DFT-PBE predicts that Bi2NiZr4 in I4/mcm, tetragonal has a formation energy per atom of -0.39 eV/atom.
DFT-PBE gives Zr2RbF9 in P-3m1, trigonal a formation energy per atom of -3.60 eV/atom.
DFT-r2SCAN gives thiospinel Fe2NiS4 a formation energy per atom of -0.47 eV/atom.
r²SCAN+rVV10 predicts that NiTa4Te4 in Ibam has a formation energy per atom of -0.39 eV/atom.
DFT-r2SCAN predicts that ZnCo4GdSi3 in I4mm, tetragonal has a formation energy per atom of -0.48 eV/atom.
DFT-HSE06 predicts that Lu3LiO5 in Cmcm, orthorhombic has a formation energy per atom of -3.26 eV/atom.
r²SCAN+U predicts that LiFeO2 in P-31m has a formation energy per atom of -1.86 eV/atom. In experiments on LiFeO2 (alloy, Fm-3m), the formation enthalpy is -750.7 kJ/mol (solution calorimetry).
DFT-r2SCAN gives Zn2Hg2OF6 in Fd-3m, cubic a formation energy per atom of -1.97 eV/atom.
DFT-r2SCAN predicts that Mo3Pa2Si4 in P21/c, monoclinic has a formation energy per atom of -0.54 eV/atom.
DFT-r2SCAN gives YTlO2Cl2 in Pmmn, orthorhombic a formation energy per atom of -2.10 eV/atom.
DFT-r2SCAN gives CdBaSb2 in I4/mmm, tetragonal a formation energy per atom of -0.76 eV/atom.
r²SCAN+U predicts that Ni3TeO6 in Cc has a formation energy per atom of -1.20 eV/atom. In the lab, Ni3TeO6 (R3) shows a formation enthalpy of -1265 kJ/mol, or -1.311 eV/atom (powder, 298 K, transpiration vapour pressure).